We ran r2SCAN+rVV10 on Nb14S5 (Pnma, no. 62) and found that its ΔEf is -0.68 eV per atom.
When Y7ScO12 (C2/c) is calculated with G0W0@r2SCAN, the computed G₀W₀ gap is 6.11 eV.
We ran r²SCAN on interstitial Li in Pb2ZrTiO6 (P4mm) (remark: may include the filling of a band) and found that its Li binding energy (one added atom) is -0.09 eV and its voltage for inserting one lithium atom is -0.09 V.
We ran r2SCAN+rVV10 on the P4O6 (110) surface (P21/m, no. 11) and found that its surface formation energy is 0.14 J m-2.
We ran the study of a molecule's splitting in DFT (r2SCAN, on a path from the gas that only a learned potential relaxed) on the W2TeS3 (010) surface (Imm2, no. 44) (remark: on (010)) and found that its energy barrier for dissociating gaseous H2 on the surface (r²SCAN) is 0 eV.
Experiment gives Li2GeO3 (Cmc21) an optical gap of 6.0 eV. We ran GW (G0W0@r2SCAN) on Li2GeO3 (Cmc21, no. 36) (start: r²SCAN) and found that its computed E_gap is 7.09 eV.
When the Cu2Ti (010) surface (Cmcm, no. 63) is calculated with r²SCAN, the surface formation energy is 1.82 J m-2.
We ran PBEsol on Mg2GeN2 (P42/mbc, no. 135) and found that its magnetic moment per atom is 0.00 μB per atom.
When In24PdAs7Se24 (P1, no. 1) is calculated with r2SCAN+rVV10, the ΔEf is -0.54 eV per atom.
When Cs3P2 (C2/c, no. 15) is calculated with r2SCAN+rVV10, the computed E_gap is 0.00 eV.
We ran r²SCAN on Nb3B2 (P4/mbm, no. 127) and found that its ΔEf is -0.72 eV per atom.
When BeZnGe2N4 (I-4, no. 82) is calculated with HSE06, the electron complexity factor (HSE06) is 1, the HSE06 electron effective mass along the lightest direction is 0.28 m_e, the HSE06 electron effective mass along the heaviest direction is 0.29 m_e, the min[E_CB2(k) − E_CB1(k)] for k near the CBM (HSE06) is 0.68 eV, the assured HSE06 conduction-band complexity factor is 1 and the assured electron density-of-states effective mass (HSE06) is 0.28 m_e.
We ran r2SCANh on In24GaAl7P32 (P-43m) and found that its computed band gap with SOC is 2.12 eV, its volumetric mass density is 4.31 g/cm³ and its energy above the lowest-energy combination of other phases is 11 meV/atom.
When substitutional tantalum on the molybdenum site in MoSr3O6 (R-3, no. 148) is calculated with r2SCAN, against HSE06's band edges, the acceptor level above the VBM is 1.36 eV and the deepest defect energy level (above the VBM or below the CBM, whichever is closer) is 1.36 eV.
We ran r²SCAN on the Cd2SiS4 (001) surface (I-4, no. 82) and found that its surface formation energy is 0.52 J m-2.
When UAgF6 (P42/mcm, no. 132) is calculated with HSE06, the computed E_gap is 3.78 eV.
When InRbTe2 (I4/mcm, no. 140) is calculated with G0W0@r2SCAN (with r2SCAN's spin-orbit coupling added), the computed offset of the smallest direct gap above the band gap in G0W0 with SOC is 0.53 eV.
We ran r²SCAN on hexagonal FeBaO3 and found that its elongation of the crystal's equilibrium form is 1.07, its flatness of the Wulff construction is 1, its average surface energy of the equilibrium crystal shape is 0.90 J m-2, its E_form (5 nm NP) is -2.150 eV per atom and its particle sphericity from the Wulff construction is 0.93.
When the CdMgLi2P2 (100) surface (P-4m2, no. 115) is calculated with the study of adsorption in HSE06 (starting from r2SCAN+rVV10's structures), the ΔE_ads(CO) at the HSE06 level is -0.31 eV.
When Mg3TeSe2 (P-3m1) is calculated with r2SCAN+rVV10, the magnetic moment per atom is 0.00 μB per atom.
When Zn3MgO4 (Pmn21, no. 31) is calculated with HSE06, the atomic volume is 11.9 A^3/atom.
We ran HSEsol on Cs10As2S8ICl3 (Cm, no. 8) and found that its atomic volume is 40.3 A^3/atom.
We ran r2SCAN, against HSE06's band edges on the chlorine interstitial in SnMg2GeN4 (Pmn21, no. 31) and found that its defect donor level below the conduction band edge is 0.32 eV and its deepest defect energy level (above the VBM or below the CBM, whichever is closer) is 0.32 eV.
When Zn2La3 (I4/mmm, no. 139) is calculated with r²SCAN, the ΔEf is -0.27 eV per atom.
When Zr2Se (Pnnm, no. 58) is calculated with r²SCAN, the bulk modulus is 125 GPa.
When the Hf6GaN3 (100) surface (P21/m, no. 11) is calculated with LDA, the surface formation energy is 2.02 J m-2.
When Lu2GeO5 (C2/c, no. 15) is calculated with r2SCAN+U, at the ground state's structure, the estimated EC − E_5d(Ce³⁺) is -0.20 eV.
When Ti2SiN (P63/mmc, no. 194) is calculated with r2SCANh, the computed E_gap is 0.00 eV.
We ran r²SCAN on GaZnMn6N2 (P4/mmm, no. 123) and found that its volumetric mass density is 6.54 g/cm³, its energy above the lowest-energy combination of other phases is -12 meV/atom, its cohesive energy per atom is 3.72 eV per atom and its electronic density of states at the Fermi level N(EF) is 0.46 per eV per atom.
We ran r²SCAN on YNiB4 (I4/mmm) and found that its modulus of elasticity in shear is 148 GPa and its Young's modulus E is 354 GPa.
When B1 MgSe (pH: 7) is calculated with a Pourbaix diagram (r2SCAN, with tabulated energies of ions and oxides), the ΔG_pbx (pH 7, 1.23 V) is 3.52 eV per atom, the dissolved plus gaseous atom fraction on an O- and H-free basis (pH = 7, E = 1.23 V) is 100 % and the Pilling–Bedworth ratio for the O-containing solids formed at pH 7 and 1.23 V is 0.0.
We ran r²SCAN on the Fe2O5P (001) surface (C2/c, no. 15) and found that its surface formation energy is 0.90 J m-2.